DFT results

## ScPtCuZn [F-43m]
SCAN+rVV10 results
DOS within ~0.2 eV of E_F: 0.458 states/eV per atom
average electron speed at the Fermi level: 6.880 10⁵ m/s

## HfCu2Zn [Fm-3m]
PBEsol results
DOS within ~0.2 eV of E_F: 0.324 states/eV per atom
average electron speed at the Fermi level: 6.113 10⁵ m/s
isotropic shear modulus μ (Hill approximation): 47.33 GPa
isotropic Young's modulus in the Voigt–Reuss–Hill (VRH) scheme: 128.2 GPa
elastic constant C11: 178.1 GPa
elastic constant C12: 129.9 GPa

## Nb2Ni [Fmmm]
HSE06 results
bulk modulus K: 195 GPa

## Ti4TaCo3 [P4/mmm], +1.6% uniaxial strain along [110], other dimensions held
PBEsol results
remark: without LO-TO splitting
highest-frequency Γ mode without LO–TO splitting: 319 cm⁻¹

## Ag2Ga2TeS3 [C2]
PBEsol results
effective mass of electrons: 0.10 m_0

## rutile stannic oxide
PBEsol results
lowest zone-centre optic mode frequency (negative when imaginary): 103.6 cm⁻¹
average lattice thermal conductivity at 300 K: 37.03 W/(m K)
basal-plane (⊥ c) lattice thermal conductivity at T = 300 K: 31.02 W/(m K)
lattice contribution to the c-axis thermal conductivity at 300 K: 49.05 W/(m K)
mean κ_lat of the monoisotopic crystal at T = 300 K: 38.98 W/(m K)
experiment: thermal conductivity = 30.4 W/(m K) (328 K), thermal conductivity = 55 W/(m K) (rutile, in the basal plane), thermal conductivity = 51.4 W/(m K) (tetragonal, single crystal, along c, 298 K, laser flash)

## Ga7N3Sb2As2 [P1]
r2SCAN results
Ga7N3As4–Ga7N3Sb4 mixing energy (R3 endmembers as reference): 19.34 meV/atom

## Lu3AgO6 [P-1]
PBEsol results
remark: doubtful
static relative permittivity: 16.9

## V2Cr3 [I4/mmm], (110)-plane biaxial strain: +1%, cell clamped out of plane
r²SCAN+rVV10 results
DOS within ~0.2 eV of E_F: 0.659 states/eV per atom
strain energy: 4.047 meV/atom
direction-averaged in-plane stress σ_ip (positive for tension): 5.210 GPa

## NaRbBi2Se4 [C2]
HSE06 results
theoretical energy gap: 1.84 eV

## Cd2GaAl [C2/m]
r2SCAN results
lowest zone-centre optic mode frequency (negative when imaginary): 33.50 cm⁻¹

## RbLiZnS2 [C2/c], ε_biax = +3% in the (100) plane
PET-MAD-S 1.6 (machine-learned potential) results
strain energy: 6.861 meV/atom
direction-averaged in-plane stress σ_ip (positive for tension): 1.565 GPa

## LaCu3Si [P4mm]
PBEsol results
elastic constant C33: 167.0 GPa
elastic constant C44: 54.52 GPa
directionally averaged bare plasma frequency: 4.537 eV
Drude ħω_p (ab-plane component): 4.000 eV
Drude plasma energy ħω_p along the c axis: 5.455 eV
orientation-averaged ρλ product: 12.27 10⁻¹⁶ Ω m²

## ScAlN2 [C2/m]
LDA results
remark: doubtful: it includes the strain energy of another functional's geometry
formation energy per atom: -1.87 eV per atom

## La2S2Se [Immm]
PET-OMat-S+D3(BJ) (machine-learned potential) results
cell volume per atom: 32.4 A^3/atom

## Ag2HgSnS4 [I-42m], under uniaxial strain of +1% in the [001] direction
HISS results
cell volume per atom: 24.6 A^3/atom

## SrTl2O2 [R-3m]
HSE06+D3(BJ) results
theoretical energy gap: 2.42 eV

## lead diselenide [I4/mcm], at p = 1.5 GPa
PBEsol results
remark: without LO-TO splitting
highest-frequency Γ mode without LO–TO splitting: 263 cm⁻¹

## InGaAl3N5 [R3m], ε_biax = +3% in the (0001) plane
r2SCAN results
a-axis lattice constant: 3.285 Å
unit cell dimension c: 39.00 Å
ρ: 4.586 g/cc
average nearest-neighbor distance: 1.925 Å
shortest center-to-vertex distance in the Ga coordination polyhedron: 1.960 Å
longest Ga bond length in the first coordination shell: 2.002 Å

## wolframite-type nickel(II) molybdate, under uniaxial strain of -1.2% in the [100] direction
r²SCAN+rVV10 results
remark: not the ground state
maximum spin magnetic moment on a single atom: 1.666 μB
experiment: unstrained NiMoO4 (C2/m): ordered moment = 1.45 μB (for Ni, 1.5 K, neutron powder diffraction)

## Be3Cd3Se2Te4 [P3m1]
r2SCAN results
cell volume per atom: 26.8 A^3/atom

## MgGdCu2 [Fm-3m]
HSE06 results
cell volume per atom: 19.2 A^3/atom

## MoFeCoPb [F-43m]
PBEsol+DMFT results
largest lasting magnetic moment of any d shell in the paramagnetic regime: 1.650 μB
highest instantaneous on-site magnetic moment of the d electrons: 2.184 μB

## Pt2CdB [P-3m1]
PBEsol results
DOS within ~0.2 eV of E_F: 0.226 states/eV per atom
average electron speed at the Fermi level: 6.808 10⁵ m/s
directionally averaged bare plasma frequency: 5.165 eV
Drude ħω_p (ab-plane component): 4.179 eV
Drude plasma energy ħω_p along the c axis: 6.715 eV
orientation-averaged ρλ product: 17.35 10⁻¹⁶ Ω m²

## Fr2MoCuI6 [Fm-3m]
PBEsol+U results
remark: not the ground state
maximum spin magnetic moment on a single atom: 2.380 μB

## rock-salt InP [Fm-3m]
WC results
DOS within ~0.2 eV of E_F: 0.532 states/eV per atom
average electron speed at the Fermi level: 7.497 10⁵ m/s
directionally averaged bare plasma frequency: 6.768 eV
orientation-averaged ρλ product: 9.451 10⁻¹⁶ Ω m²

## W3Rh5 [Amm2]
r2SCAN results
lowest zone-centre optic mode frequency (negative when imaginary): 96.11 cm⁻¹

## 3R-molybdenum(IV) sulfide, under uniaxial strain of +2% in the [1-100] direction
GFN1-xTB (tight binding) results
remark: doubtful: it relaxed to a cell whose proportions differ from the given one's by over 8%; without LO-TO splitting
highest-frequency Γ mode without LO–TO splitting: 399 cm⁻¹
experiment: unstrained MoS2 (P63/mmc): highest zone-centre phonon = 470 cm⁻¹ (300 K, infrared reflectivity)

## Hf2Co3Al [R-3m]
r2SCAN results
lowest zone-centre optic mode frequency (negative when imaginary): 88.62 cm⁻¹

## LiAuH2 [R-3m]
optB88-vdW results
reciprocal of the direction-averaged inverse hole effective mass: 0.143 m_0
isotropic shear modulus μ (Hill approximation): 23.10 GPa
isotropic Young's modulus in the Voigt–Reuss–Hill (VRH) scheme: 58.27 GPa
elastic constant C11: 67.86 GPa
elastic constant C12: 25.59 GPa

## Na2YSbTe4 [P2/m]
MACE-MPA-0+D3(BJ) (machine-learned potential) results
cell volume per atom: 30.2 A^3/atom

## B1 zirconium mononitride, ε_biax = -0.8% in the (111) plane
PBEsol results
remark: without LO-TO splitting
highest-frequency Γ mode without LO–TO splitting: 510 cm⁻¹